When a (11-20)-oriented surface of RuMo [P-6m2] (t_film = 6.8 Å) is calculated with PET-MAD-S 1.6 (machine-learned potential), the surface energy per unit area is 2.9 J m⁻². When neutral N at an interstitial site in fcc palladium (supercell size: 27 atoms, reference: pure elements) is calculated with GGA-PBE, the defect formation enthalpy ΔH_f is 1.5 eV. When NbW2Mo [Pmmm] is calculated with revPBE, the electronic DOS in a window of about ±0.4 eV centered on the Fermi energy is 0.452 states/eV per atom. We ran GGA-PBEsol on a substitutional P impurity at the O site (site 1 of 9) in YLa5O9 [Cm] (site fraction 1/18) and found that its substitutional energy is 6.1 eV. We ran vdW-DF-cx on a (11-20)-oriented surface of wurtzite aluminum nitride [P63mc] (t_film = 6.3 Å) (remark: doubtful: it includes the strain energy of another functional's geometry) and found that its surface energy per unit area is 2.7 J m⁻². We ran GGA-PBE on Cd5HgS3Te2Se [Pm] and found that its calculated density is 5.499 g/cm³, its mean nearest-neighbour (NN) spacing is 2.631 angstrom, its a is 7.607 angstrom, its lattice constant b is 4.405 angstrom, its unit-cell parameter c is 10.75 angstrom and its cell angle beta (conventional cell) is 90.32 degrees. We ran PBE+D3(BJ) on a substitutional As impurity at the Se site in 1T-tin diselenide (site fraction 1/18) and found that its a is 3.885 angstrom, its unit-cell parameter c is 5.711 angstrom, its ⟨d⟩ from the doped site to its 3 NNs is 2.753 angstrom and its change in cell volume per atom is -2.524 %. We ran RPBE on the (001) surface of rock-salt HfC [Fm-3m] (18.6 Å film) and found that its E_vac − E_F is 4.0 eV. Experimentally, HfC (Fm-3m) has a work function of 3.4 eV. We ran SevenNet-0 (machine-learned potential) on magnesium arsenide (Mg3As2) [Pn-3m] and found that its V/N is 24 Å³ per atom. Experiment gives Mg3As2 (Pn-3m) a volume of 22.70 Å³/atom (diffraction). When Zn9Hg9P2S16 [Cm] (intermediate defect pair) is calculated with r²SCAN (remark: doubtful: the reference from which the result counts may be unsound), the E(pair) − E(isolated defects) is -0.237 eV. When a (0 0 1)-oriented surface of rock-salt titanium nitride (t_film = 6.3 Å) is calculated with WC (remark: doubtful: it includes the strain energy of another functional's geometry), the surface energy per unit area is 1.5 J m⁻². We ran DFT-LDA on a neutral vacancy on the Al sublattice in AlAg [P-6m2] (+0.8% biaxial strain in the (0001) plane, 36-atom supercell) (remark: doubtful) and found that its electronic DOS in a window of about ±0.4 eV centered on the Fermi energy is 0.242 states/eV per atom. When AuInSb2 [R3m] is calculated with PET-MAD-S 1.6 (machine-learned potential), the E_f is 0.0 eV per atom. We ran GGA-PBE on a (1 0 0)-oriented surface of Pt2GeSi [Pmn21] (t_film = 7.2 Å) and found that its electronic DOS in a window of about ±0.2 eV centered on the Fermi energy is 0.401 states/eV per atom. When neutral O at an interstitial site in Pt2SnSe6 [P-3m1] (supercell size: 36 atoms, reference: pure elements) is calculated with rev-vdW-DF2, the defect formation enthalpy ΔH_f is -0.5 eV. When a (11-20)-oriented surface of HfSiC2 [R3m] (t_film = 9.8 Å) is calculated with GGA-PBEsol, the EA is 3.0 eV.